DFT results

formula; space group; system; expt.; theory; remark; result
Ge4Si; C2/m; (001) surface, 16.5 Å film, hydrogen-capped; Si0.2Ge0.8 (hexagonal (lonsdaleite, 2H) random alloy, P63/mmc): band gap 0.57 eV (nanostructure, 4 K, photoluminescence); HSE06@PBE; -; calculated lowest direct band-gap energy E_dir 1.411 eV
MgCdZnO3; P3m1; -; -; GGA-PBE; -; frequency of the lowest Γ-point optical mode (negative values denote imaginary frequencies) 59.77 cm^-1
MgCd2O3; P3m1; -; -; MACE-MPA-0 (machine-learned potential); -; cell volume per atom 15.4 A^3/atom
CoPtSi4; P4/mmm; -; -; GGA-PBEsol; -; "lattice parameter along the a axis 3.826 Å; lattice parameter c 5.806 Å; ρ 7.158 g cm⁻³; average nearest-neighbour interatomic distance 2.349 Å; shortest interatomic distance 2.321 Å"
LaYO3 (11-20); P3m1; 7.6 Å slab; -; HSE06@PBE; -; calculated band-gap energy 4.27 eV
ordered HfTe0.5Se1.5; P-3m1; atomically thin sheet, 2L; -; GGA-PBEsol; doubtful; density of electronic states g(E) within roughly 0.2 eV on either side of the Fermi level 0.111 states/eV per atom
antifluorite Rb2S; -; -; formation enthalpy -361 kJ/mol (298 K); GGA-PBE; -; enthalpy of formation -1.02 eV atom⁻¹
Li2SrHfGe2; P-62m; V(Sr)^{×} defect, 36-atom simulation cell; -; r²SCAN; doubtful: the moment doesn't fit the electron count, so bands are partly filled on this k-mesh; "total magnetization of the cell 1.06 μ_B; max. atomic spin moment ms 0.261 μ_B"
NbAsP (100); C2/m; 16.1 Å slab; -; DFT-LDA; -; work function Φ 4.83 eV
zincblende CdS (110); -; 16.7 Å slab; bulk CdS (cubic, F-43m): band gap 2.41 eV; GGA-PBE; -; calculated lowest direct band-gap energy E_dir 1.367 eV
Li2CaSiO4 (100); I-42m; 7.5 Å slab; -; r²SCAN; -; ionization potential (IP) 7.19 eV
cubic SrTiO3; Pm-3m; Sb(Ti) defect, on 1 of 7 sublattice sites; -; r²SCAN; -; "lattice parameter along the a axis 3.933 Å; mean dopant-site bond length (CN = 6) 1.962 Å; relative change in mean atomic volume 1.489 %"